First-principles data

Ba2PtNiSb2 [P-6m2] was studied in HSE06, where its ΔEf equals -0.89 eV per atom.

GeSi3C3Sn [P3m1] (under uniaxial strain of -3% in the [0001] direction) was studied in GFN1-xTB (tight binding), where its mean atomic volume equals 13.9 Å3/atom.

Within PBEsol, Cs2AgCuTe2 [P-6m2] is found to have a volumetric mass density of 5.567 g cm⁻³, an average nearest-neighbor distance of 3.062 Å, a length of lattice vector a of 4.618 Å, a c-axis lattice parameter of 11.18 Å and a ⟨dNN⟩ (Cs site, 12-fold coordination) of 3.863 Å.

rutile SnO2 [P42/mnm] was studied in AM05, where its mean atomic volume equals 12.2 Å3/atom. Experiment gives it a volume of 11.91 Å³/atom (diffraction).

LaYAl2O6 [Imm2] was studied in r2SCAN+rVV10, where its ΔEf equals -3.74 eV per atom.

Zr3NbAl2C2 [P3m1] was studied in PBEsol, where its elastic constant C33 equals 242.8 GPa, its elastic constant C44 equals 108.1 GPa, its Hill-averaged Poisson ratio equals 0.218, its aggregate compressional wave velocity VP equals 6.973 km/s, its vt (polycrystal) equals 4.185 km/s and its Debye temperature from elastic constants equals 544.5 K.

Within PBEsol, WCo5 [Cmmm] ((001) plane strained biaxially by +2.4%) is found to have a length of lattice vector a of 3.612 Å, a unit-cell parameter b of 10.76 Å, a c-axis lattice parameter of 3.438 Å, a volumetric mass density of 11.89 g cm⁻³, an average nearest-neighbor distance of 2.449 Å and a shortest Co–X distance (X in the first shell) of 2.427 Å.

LiVRuSi [F-43m] was studied in PBEsol, where its mean atomic volume equals 12.2 Å3/atom.

C26H8Br2F14N2O4 [P-1] (external pressure of 0.5 GPa) was studied in mBEEF (remark: doubtful), where its hole effective mass (harmonic mean over directions) equals 5.147 m0.

Within HISS, C8H10N2 [P21/c] (external pressure of 4 GPa) is found to have a theoretical lowest direct band-gap energy E_dir of 7.838 eV and a hole effective mass (harmonic mean over directions) of 1.237 m0.

Within r2SCAN50, C18H14O2Se2 [P-1] ((001) plane strained biaxially by +1.5%) is found to have a theoretical lowest direct band-gap energy E_dir of 4.042 eV.

Within PBEsol, NaHTe [P21/m] is found to have a mean atomic volume of 23.1 Å3/atom.

Within RS-DDH, MoCl6 [P-31m] (external pressure of 1 GPa) is found to have a theoretical lowest direct band-gap energy E_dir of 2.026 eV.

Within r2SCAN, Cr2P2O7 [C2/m] is found to have a ΔEf of -2.29 eV per atom.

TiMoReS6 [Cm] (under uniaxial strain of +3.6% in the [100] direction) was studied in optB88-vdW, where its DOS within ~0.2 eV of EF equals 0.186 states/eV per atom.

Na2HgF6 [Fm-3m] was studied in PBEsol, where its DOS within ~0.2 eV of EF equals 0.756 states/eV per atom.